Q: What does HSE06 hybrid DFT give for MnRhCl6 (C2) (spins 120° spiral)?
A: The maximum spin magnetic moment on a single atom is 3.917 Bohr magnetons and the energy relative to the solution from a ferromagnetic initial guess is 0.235 meV per Mn atom.

Task: estimate the HSE06 hybrid DFT result for rhombohedral Mn₂Ag₂NiO₆ (R3̄) (remark: not the ground state).
Answer: maximum spin magnetic moment on a single atom 3.021 Bohr magnetons

Task: estimate the HSE06 hybrid DFT result for trigonal AlFeCu₂O₄ (P3̄1m) (remark: doubtful: the run may have ended in a false, metastable or unconverged electronic or spin state).
Answer: maximum spin magnetic moment on a single atom 4.199 Bohr magnetons

Q: What does DFT (PBEsol) give for Ba2MnB2O6 (C2/m) (spins ferromagnetic)?
A: The maximum spin magnetic moment on a single atom is 4.114 Bohr magnetons.

Task: estimate the DFT (PBEsol) result for tetragonal RuBaO₄ (I4₁/a) (on the lattice of CaRuO4).
Answer: maximum spin magnetic moment on a single atom 0.720 Bohr magnetons

Task: estimate the WC result for tetragonal MnSrAs₂ (I4/mmm) (at 1.5 GPa).
Answer: maximum spin magnetic moment on a single atom 3.401 Bohr magnetons

Task: estimate the DFT (PBE) result for orthorhombic Rh₃Mn₅Y₂ (Cmc2₁).
Answer: maximum spin magnetic moment on a single atom 3.640 Bohr magnetons

Task: estimate the LDA+U result for tetragonal FeTl₂F₅ (P4/mmm).
Answer: maximum spin magnetic moment on a single atom 4.266 Bohr magnetons

In experiments on Sr2FeO4 (I4/mmm), the ordered moment is 3.5 μB (for Fe, the largest in a cycloid that falls to 1.9 μB, at 1.8 K, by neutron diffraction, on a powder).
Task: estimate the DFT-LDA result for Sr2FeO4 (I4/mmm) (spins parallel).
Answer: maximum spin magnetic moment on a single atom 2.384 Bohr magnetons

Task: estimate the WC result for monoclinic CrMgF₅ (C2/c) (spins up-down-up-down).
Answer: maximum spin magnetic moment on a single atom 2.311 Bohr magnetons and relative energy (ferromagnetic start = 0) 3.361 meV per Cr atom

Q: What does PBEsol+U give for monoclinic NiLaBaSbO₆ (Cm) (at 8 GPa)?
A: The maximum spin magnetic moment on a single atom is 1.718 Bohr magnetons.

Task: estimate the HSE06 hybrid DFT result for rhombohedral GaCoV₃Te₈ (R3m) (remark: doubtful: the cell's symmetry or starting geometry may have kept it from a lower structure).
Answer: maximum spin magnetic moment on a single atom 1.950 Bohr magnetons